First-principles data

## HfZr2In (P4/mmm, No. 123)
r²SCAN results
volume: 22.0 Å³/atom

## CrZrN2 (C2/m, No. 12), UUD spin structure
r²SCAN results
density of states within about 0.4 eV of the Fermi level: 0.399 states/eV per atom
spin polarisation near the Fermi level: 9.45 %
largest spin moment on one atom: 2.740 μB
energy relative to the parallel start: 119.8 meV per Cr atom

## TiNiCo6 (P4/mmm, No. 123), 33% unlike-species pairs, P4/mmm ordering
GGA-PBEsol results
net moment: 1.07 μB/atom

## Sb2WO6 (C2/m)
r²SCAN results
calculated band gap: 1.64 eV
observed: Sb2WO6 (P-1): band gap = 2.38 eV (nanostructure, UV-vis absorption edge of a suspension)